Calculated properties

wurtzite mercuric telluride by DFT-PBEsol => bulk modulus B 43 GPa; vs measured: HgTe (F-43m): bulk modulus = 42.3 GPa
CdCuO2 (P4/mmm, no. 123) by DFT-PBEsol => bulk modulus B 162 GPa
Mg2Cl3Br (P3m1, no. 156) by DFT (LDA) => bulk modulus B 27 GPa
zincblende aluminum nitride by optB86b-vdW => bulk modulus B 199 GPa; vs measured: AlN (wurtzite, P63mc): bulk modulus = 220 GPa
Fe2Te3 (P-31c) by PET-OMat-S (machine-learned potential) => bulk modulus B 74 GPa
antifluorite K2O (Fm-3m) by PET-OMAD-S (machine-learned potential) => bulk modulus B 31 GPa
ScInN2 (P3m1), at 5 GPa by PET-OMat-S (machine-learned potential) => bulk modulus B 147 GPa
ZnCd3Te4 (P-43m, no. 215) by MACE-MPA-0 (machine-learned potential) => bulk modulus B 36 GPa